Sr3Cu2Sc2O5S2 in No. 139 | DFT-r2SCAN | volume per atom 15 Å³/atom; vs measured: volume 15.42 Å³/atom (diffraction)
titanium tantalum carbide (Ti3Ta5C4) in No. 4 | DFT-r2SCAN | volume per atom 14 Å³/atom
ZrTa3Re4 intermetallic in No. 123 | DFT-r2SCAN | volume per atom 17 Å³/atom
NdPtAl3 intermetallic in No. 107 | DFT-PBEsol | volume per atom 20 Å³/atom
Hf3Nb2AlSn3 intermetallic in No. 193 | DFT-r2SCAN | volume per atom 20 Å³/atom
Lu3InO in Pm-3m | DFT-r2SCAN | volume per atom 20 Å³/atom
Sc6Ni3Bi4 intermetallic in No. 115 | r²SCAN+rVV10 | volume per atom 21 Å³/atom
magnesium zinc beryllium oxide (MgZnBe6O8) in No. 119 | DFT-r2SCAN | volume per atom 8 Å³/atom
Hf2B2C in No. 166 | DFT-r2SCAN | volume per atom 11 Å³/atom
MgB2C2 in No. 64 | DFT-r2SCAN | volume per atom 10 Å³/atom
bismuth magnesium indium oxide (BiMg2InO6) in No. 146 | DFT-r2SCAN | volume per atom 12 Å³/atom
Mg3Zn3In2N2S6 in No. 29 | DFT-r2SCAN | volume per atom 19 Å³/atom
Fe3CoSi8 in C2/m | DFT-r2SCAN | volume per atom 12 Å³/atom
Sr2Cd2SbAsF2 in No. 51 | DFT-r2SCAN | volume per atom 23 Å³/atom
rock-salt scandium arsenide in No. 225 | r²SCAN+rVV10 | volume per atom 20 Å³/atom; vs measured: volume 20.39 Å³/atom (diffraction)
V6CN2 in No. 149 | r²SCAN+rVV10 | volume per atom 10 Å³/atom